{"formula": "Cd1 S2 Se1 Zn2", "sg": "Imm2", "xc": "PBEsol", "remark": "without LO-TO splitting", "highest phonon wavenumber at q = 0 (without LO–TO splitting) [1/cm]": 314}
{"formula": "Ta4AlGa", "sg": "I422", "xc": "PET-MAD-S 1.6 (machine-learned potential)", "remark": "without LO-TO splitting", "highest phonon wavenumber at q = 0 (without LO–TO splitting) [1/cm]": 413}
{"formula": "Li1 Ni1 Pd6 Pt4", "sg": "I4/mmm", "xc": "PBEsol", "remark": "without LO-TO splitting", "highest phonon wavenumber at q = 0 (without LO–TO splitting) [1/cm]": 449}
{"formula": "CdI2-type hafnium diselenide", "case": "-1.6% [11-20] uniaxial strain", "xc": "rev-vdW-DF2", "remark": "without LO-TO splitting", "highest phonon wavenumber at q = 0 (without LO–TO splitting) [1/cm]": 218}
{"formula": "cobalt(II) oxide", "sg": "P42/mmc", "case": "in the CrO lattice", "experiment": "CoO (Fm-3m): highest zone-centre phonon 336 cm⁻¹ (at room temperature, by infrared reflectivity, on a single crystal)", "xc": "PBEsol", "remark": "without LO-TO splitting", "highest phonon wavenumber at q = 0 (without LO–TO splitting) [1/cm]": 528}
{"formula": "Nb1 Ta1 W10", "sg": "P-1", "xc": "r2SCAN", "remark": "without LO-TO splitting", "highest phonon wavenumber at q = 0 (without LO–TO splitting) [1/cm]": 256}
{"formula": "barium disulfide", "sg": "Immm", "case": "+1.2% (010) biaxial strain", "experiment": "BaS2 (C2/c): highest zone-centre phonon 474 cm⁻¹ (nanostructure, Raman)", "xc": "PBEsol", "remark": "without LO-TO splitting", "highest phonon wavenumber at q = 0 (without LO–TO splitting) [1/cm]": 473}
{"formula": "Ca1 I3 In1", "sg": "Cmcm", "xc": "r2SCAN", "remark": "without LO-TO splitting", "highest phonon wavenumber at q = 0 (without LO–TO splitting) [1/cm]": 184}
{"formula": "Hg1 Mg2 Se4 Zn1", "sg": "I-42m", "xc": "PBEsol", "remark": "without LO-TO splitting", "highest phonon wavenumber at q = 0 (without LO–TO splitting) [1/cm]": 284}
{"formula": "As1 Mg2 P3 Sn2", "sg": "C2", "xc": "PBEsol+D3(BJ)", "remark": "without LO-TO splitting", "highest phonon wavenumber at q = 0 (without LO–TO splitting) [1/cm]": 370}
{"formula": "Mo1 S1 Se3 Ti1", "sg": "P3m1", "case": "+1.6% (0001) biaxial strain", "xc": "GFN1-xTB (tight binding)", "remark": "doubtful: it relaxed to a cell whose proportions differ from the given one's by over 8%; without LO-TO splitting", "highest phonon wavenumber at q = 0 (without LO–TO splitting) [1/cm]": 301}
{"formula": "Ag1 Cu1 Ge1 Hg1 Te4", "sg": "I-4", "xc": "r2SCAN", "remark": "without LO-TO splitting", "highest phonon wavenumber at q = 0 (without LO–TO splitting) [1/cm]": 217}
{"formula": "Sc2 Sn1", "sg": "P63/mmc", "xc": "SevenNet-l3i5 (machine-learned potential)", "remark": "without LO-TO splitting", "highest phonon wavenumber at q = 0 (without LO–TO splitting) [1/cm]": 202}
{"formula": "Pt2Pd2Mg", "sg": "Immm", "xc": "PET-OMat-S (machine-learned potential)", "remark": "without LO-TO splitting", "highest phonon wavenumber at q = 0 (without LO–TO splitting) [1/cm]": 271}
{"formula": "Mg3Cu2In", "sg": "P4/mmm", "case": "+0.75% biaxial strain in the (001) plane", "xc": "HSE06", "remark": "doubtful: this method may have relaxed the cell to another structure than the given one; without LO-TO splitting", "highest phonon wavenumber at q = 0 (without LO–TO splitting) [1/cm]": 260}
{"formula": "Al1 In1 Sb2", "sg": "R3m", "xc": "LDA", "remark": "without LO-TO splitting", "highest phonon wavenumber at q = 0 (without LO–TO splitting) [1/cm]": 323}
{"formula": "Ba2CrTeO6", "sg": "Fm-3m", "xc": "r2SCAN", "remark": "without LO-TO splitting", "highest phonon wavenumber at q = 0 (without LO–TO splitting) [1/cm]": 537}
{"formula": "Ag1 Ba1 Ca1 Ir1 N1", "sg": "Imma", "xc": "HSE06", "remark": "without LO-TO splitting", "highest phonon wavenumber at q = 0 (without LO–TO splitting) [1/cm]": 828}
{"formula": "CdRh2Al", "sg": "Fm-3m", "case": "on the lattice of CdRh2In", "xc": "HISS", "remark": "without LO-TO splitting", "highest phonon wavenumber at q = 0 (without LO–TO splitting) [1/cm]": 201}
{"formula": "Ga1 In3 N7 Sc3", "sg": "R3m", "xc": "PET-OMat-S (machine-learned potential)", "remark": "without LO-TO splitting", "highest phonon wavenumber at q = 0 (without LO–TO splitting) [1/cm]": 616}
{"formula": "Mg1 S4 Te1 Zn4", "sg": "R3m", "xc": "r2SCAN", "remark": "without LO-TO splitting", "highest phonon wavenumber at q = 0 (without LO–TO splitting) [1/cm]": 382}
{"formula": "RuP4", "sg": "C2221", "xc": "LDA+U", "remark": "without LO-TO splitting", "highest phonon wavenumber at q = 0 (without LO–TO splitting) [1/cm]": 527}
{"formula": "Rb2Ca2SbBi", "sg": "P4mm", "xc": "HSE06", "remark": "without LO-TO splitting", "highest phonon wavenumber at q = 0 (without LO–TO splitting) [1/cm]": 192}
{"formula": "FeB", "sg": "Cmcm", "case": "+1.2% biaxial strain in the (001) plane", "xc": "MACE-MPA-0 (machine-learned potential)", "remark": "without LO-TO splitting", "highest phonon wavenumber at q = 0 (without LO–TO splitting) [1/cm]": 725}
{"formula": "Co2 Mg1 Nb1", "sg": "P4/mmm", "xc": "PET-OMat-S (machine-learned potential)", "remark": "without LO-TO splitting", "highest phonon wavenumber at q = 0 (without LO–TO splitting) [1/cm]": 299}
{"formula": "Pb5 Se4 Te1", "sg": "R3m", "xc": "r2SCAN", "remark": "without LO-TO splitting", "highest phonon wavenumber at q = 0 (without LO–TO splitting) [1/cm]": 167}
{"formula": "Cd2 Pb4 S3 Se3", "sg": "C2/m", "case": "+2.25% strain along [010], no Poisson relaxation", "xc": "HSE06", "remark": "without LO-TO splitting", "highest phonon wavenumber at q = 0 (without LO–TO splitting) [1/cm]": 202}
{"formula": "lithium tetraiodoaluminate", "sg": "I-4", "case": "-1.5% (100) biaxial strain", "xc": "HSE06", "remark": "without LO-TO splitting", "highest phonon wavenumber at q = 0 (without LO–TO splitting) [1/cm]": 342}
{"formula": "Ba1 Cd1 O1 Se1", "sg": "P63mc", "xc": "r2SCAN", "remark": "without LO-TO splitting", "highest phonon wavenumber at q = 0 (without LO–TO splitting) [1/cm]": 510}
{"formula": "Ga4NPAs2", "sg": "Pm", "xc": "PBEsol", "remark": "without LO-TO splitting", "highest phonon wavenumber at q = 0 (without LO–TO splitting) [1/cm]": 550}
{"formula": "Ag2 Ba1 Se4 Si1", "sg": "I-42m", "xc": "SevenNet-0 (machine-learned potential)", "remark": "without LO-TO splitting", "highest phonon wavenumber at q = 0 (without LO–TO splitting) [1/cm]": 363}
{"formula": "wurtzite magnesium selenide", "sg": "P63mc", "xc": "r2SCAN", "remark": "without LO-TO splitting", "highest phonon wavenumber at q = 0 (without LO–TO splitting) [1/cm]": 300}